Computed values

monoclinic InGa2P3 [No. 12] by PBEsol → calculated band gap Eg 0.51 eV
TaPt2Ni [Pmmn] by r2SCAN → calculated band gap Eg 0.00 eV
pilsenite (Bi4Te3) [No. 166], (11-20) surface plane, 6.7 Å slab by LDA → calculated band gap Eg 0.00 eV
MoRu4Al3 [I4/mmm], (100) surface, 10.6 Å film by HISS → calculated band gap Eg 0.00 eV
Y4SnC2Bi [P-6m2], (11-20) surface, 9.0 Å film by HSE06 → calculated band gap Eg 0.00 eV
Cd2GeTe4 [I-42m] by LC-ωPBE → calculated band gap Eg 6.24 eV
cubic VGe [No. 198] by r2SCAN → calculated band gap Eg 0.00 eV
rhombohedral YNi4ZnSn2(11-20) [No. 166], 8.4 Å slab by HISS → calculated band gap Eg 0.00 eV
tetragonal In2GaAsSb2(100) [No. 119], 11.0 Å slab by PBEsol → calculated band gap Eg 0.42 eV
tetragonal Fe8N [No. 139] by HISS → calculated band gap Eg 0.00 eV
tetragonal Ti3WRu2(110) [No. 123], 6.5 Å slab by HSE06 → calculated band gap Eg 0.00 eV
tetragonal Pd2Au2Bi(100) [No. 127], 14.5 Å slab by r2SCAN → calculated band gap Eg 0.00 eV
tetragonal Mo2IrCo [No. 123] by HISS → calculated band gap Eg 0.00 eV
monoclinic Cu2HgSiS3Se(010) [No. 8], 15.5 Å slab by HSE06 → calculated band gap Eg 1.81 eV
GeO2 [Pnma], (100) surface, 9.7 Å film by HSE12 → calculated band gap Eg 5.14 eV [experiment: bulk GeO2 (amorphous): optical gap = 5.6 eV (absorption edge, fused glass)]
tetragonal NbW5Mo4(110) [No. 123], 8.9 Å slab by PBEsol → calculated band gap Eg 0.00 eV
monoclinic Mg2Pd3Zn4(001) [No. 12], 15.0 Å slab by EV93 → calculated band gap Eg 0.00 eV
cubic NiCu3 [No. 221] by PBEsol → calculated band gap Eg 0.00 eV [experiment: Cu0.75Ni0.25 (alloy, Fm-3m): band gap = 0 eV (metallic, no gap)]
monoclinic RuBiO4 [No. 14] by BEEF-vdW → calculated band gap Eg 0.00 eV
InTe [R-3m], sheet, 2 layers by HSE06+D3 → calculated band gap Eg 1.57 eV [experiment: InTe (P63/mmc): band gap = 2.1 eV (film, 1 layer, scanning tunnelling spectroscopy)]
tetragonal Cs2PbCl2Br2(100) [No. 139], 8.4 Å slab by HISS → calculated band gap Eg 3.93 eV
DySe, thin film exposing the (001) face, ~12 Å thick, outermost Dy replaced by Y by r2SCAN → calculated band gap Eg 0.00 eV
BaIrPtO6 [P312] by r2SCAN (remark: doubtful: the gap is so narrow that the bands may be crossed or inverted) → calculated band gap Eg 0.13 eV
Pd4CuAl3 [P4/mmm], (110) surface, 6.4 Å film by r2SCAN+SOC → calculated band gap Eg 0.00 eV
MgBiS2Br, (100) film, about 13 Å thick (on the ordered crystal's own axes), with In for the outermost Bi by HISS → calculated band gap Eg 2.75 eV
Mn2AsSb [P-6m2] by HISS → calculated band gap Eg 0.00 eV
tetragonal Ca2Ag(100) [No. 140], 14.8 Å slab by HSEsol+SOC → calculated band gap Eg 0.00 eV
tetragonal Hf2NiAg3(110) [No. 99], 4.8 Å slab by HSE06 → calculated band gap Eg 0.00 eV
Li3As [P63/mmc] by evGW0@r2SCAN → calculated band gap Eg 1.39 eV
hexagonal VS(11-20) [No. 187], 7.8 Å slab by LDA → calculated band gap Eg 0.00 eV
trigonal K3NaO2 [No. 164] by B3PW91 → calculated band gap Eg 1.86 eV
hexagonal Rh2Sn3 [No. 194] by HSE06 → calculated band gap Eg 0.00 eV